r²SCAN0 run on gallium aluminum phosphide Ga2AlP3 (P3m1), -1% biaxial strain in the (0001) plane finished: calculated bandgap energy = 3.03 eV
HSE06 run on barium calcium oxide Ba2CaO3 (C2/c), +2.4% shear strain between [001] and [010] finished: calculated bandgap energy = 4.52 eV
HSE06 run on indium tin fluoride In2SnF4 (I4/mmm) finished: calculated bandgap energy = 1.49 eV
TASK run on NNbO2Sr (P4mm), on the lattice of BaNbNO2 finished: calculated bandgap energy = 2.41 eV; vs measured: unstrained NNbO2Sr (phase not stated): band gap 1.8 eV
PBEsol+DMFT run on Co2PtNi (I4/mmm), -3% biaxial strain in the (100) plane, other dimensions held finished: calculated bandgap energy = 0.00 eV
GW (G₀W₀@PBEsol) run on rubidium silicide (P-62m) finished: calculated bandgap energy = 2.44 eV
TPSSh run on ordered AlP0.5As0.5 (C2/m), on the lattice of Ga2PAs finished: calculated bandgap energy = 0.90 eV
LC-ωPBE run on AgBHg2Se4 (I-4), +1.6% biaxial strain in the (001) plane, other dimensions held finished: calculated bandgap energy = 4.91 eV
PBEsol run on CuOSeY (P4/nmm) finished: calculated bandgap energy = 1.33 eV; vs measured: optical gap 2.58 eV (polycrystal, bulk sample)
optB88-vdW run on barium vanadium nickel phosphide BaVNiP2 (I-4m2), +0.8% biaxial strain in the (110) plane finished: calculated bandgap energy = 0.00 eV
HSE06 run on TaNb2Pt3 (P4/mmm) finished: calculated bandgap energy = 0.00 eV
WC run on intermetallic Fe3InSn2 (P6/mmm) (remark: not the ground state) finished: calculated bandgap energy = 0.00 eV
HSE06 run on ordered MgSe0.5Te0.5 (I-42d), +1.5% biaxial strain in the (100) plane finished: calculated bandgap energy = 3.19 eV
LDA run on NaBrF4 (I-4) finished: calculated bandgap energy = 3.28 eV
r²SCAN+rVV10 run on Mg2Si (Fm-3m), +2.4% uniaxial strain along [001] finished: calculated bandgap energy = 0.34 eV; vs measured: unstrained Mg2Si (Fm-3m): band gap 0.77 eV (extrapolated to 0 K)
HSE06 run on intermetallic LaCaNi4In2 (P-6m2) finished: calculated bandgap energy = 0.00 eV
WC run on beryllium zinc sulfide BeZn3S4 (P-43m) finished: calculated bandgap energy = 2.65 eV
PBEsol run on W3Nb (Ama2) finished: calculated bandgap energy = 0.00 eV
optB88-vdW run on Au2Cu3AgIn2 (C222) finished: calculated bandgap energy = 0.00 eV
HSE06 run on intermetallic MgTiZn (P4/nmm), on the lattice of MgHfZn finished: calculated bandgap energy = 0.00 eV
PBEsol run on intermetallic Ti3Co (Immm), +1.5% shear strain between [100] and [001] finished: calculated bandgap energy = 0.00 eV; vs measured: unstrained Ti3Co (phase not stated): band gap 0 eV (a metal, no gap)
r2SCAN run on intermetallic Fe4Al3 (I4/mmm), +4.5% uniaxial strain along [001] finished: calculated bandgap energy = 0.00 eV
TPSS run on aluminum hafnium nitride AlHf4N4 (I4/m), on the lattice of ScHf4N4 finished: calculated bandgap energy = 0.00 eV
PBEsol run on Mo6GaSb (Pm-3) finished: calculated bandgap energy = 0.00 eV